{"formula": "Co5Al4", "sg": "I4/mmm", "xc": "PBEsol", "net magnetization [Bohr magnetons per atom]": 0.29}
{"formula": "intermetallic SrPtIn", "sg": "Pnma", "xc": "MACE-MPA-0 (machine-learned potential)", "E_form [eV per atom]": -0.78}
{"formula": "MoPF₆", "sg": "R3̄", "xc": "PBEsol", "V/N [A^3/atom]": 13.5}
{"formula": "NdBi₂O₄Cl", "sg": "P4/mmm", "xc": "PBEsol", "lattice parameter a [Å]": 3.899, "unit-cell parameter c [Å]": 8.838, "ρ [g/cc]": 8.176, "mean NN distance [Å]": 2.400, "experimental value": "a = 3.908, c = 8.988 Å (diffraction)"}